DFT results

According to PBEsol, orthorhombic SrAg2SnS4 (I222, #23) has a volume of 23 Å^3/atom.

According to PET-MAD-S 1.6 (machine-learned potential), orthorhombic Cd3CaO4 (Cmmm, #65) (-0.5% biaxial strain in the (001) plane) has a volume of 13 Å^3/atom.

According to HSE06, BeZnSeTe (I-4m2) has a volume of 23 Å^3/atom.

When CrN (Fm-3m) is measured, the volume is 8.92 Å³/atom (diffraction). At the PBEsol level, CrN (P-6m2) shows a volume of 8 Å^3/atom.

Measurements on RuO2 (P42/mnm) find a volume of 10.45 Å³/atom (diffraction). At the OFR2 level, RuO2 (P42/mnm) shows a volume of 10 Å^3/atom.

Measurements on AgSbTe2 (P4/mmm) find a volume of 27.91 Å³/atom (293 K, diffraction). At the mBEEF level, orthorhombic AgSbTe2 (Amm2, #38) shows a volume of 27 Å^3/atom.

According to PET-OMAD-S (machine-learned potential), tetragonal Tl2TeCl4Br2 (I4/mmm, #139) has a volume of 29 Å^3/atom.

Experimentally, C6H12N3OP (R3m) has a volume of 7.89 Å³/atom (diffraction). According to r²SCAN+D3(BJ), rhombohedral C6H12N3OP (R3m, #160) has a volume of 8 Å^3/atom.

According to r²SCAN+D3(BJ), tetragonal VRu8 (I4/mmm, #139) has a volume of 13 Å^3/atom.

At the PBEsol level, tetragonal MgCdZn2S4 (I-42m, #121) (+1.5% biaxial strain in the (001) plane) shows a volume of 22 Å^3/atom.

According to rev-vdW-DF2, trigonal V2CrS4Se2 (P3m1, #156) has a volume of 18 Å^3/atom.

Experimentally, C4H10Cl2N10Zn (C2/c) at ambient pressure has a volume of 11.06 Å³/atom (120 K, diffraction). According to r²SCAN+rVV10, monoclinic C4H10Cl2N10Zn (C2/c, #15) (at 4 GPa) has a volume of 9 Å^3/atom.